1. Sc6In2CN [P4/mmm], 2 + 2 superlattice: DFT-r2SCAN heat of formation -1.07 eV per atom
2. GeSe2 [I-42d]: DFT (LDA) (remark: doubtful: it relaxed to a cell whose proportions differ from the given one's by over 8%) heat of formation -0.19 eV per atom; vs experiment: GeSe2 (P21/c): formation enthalpy = -102 kJ/mol (by combustion calorimetry in fluorine)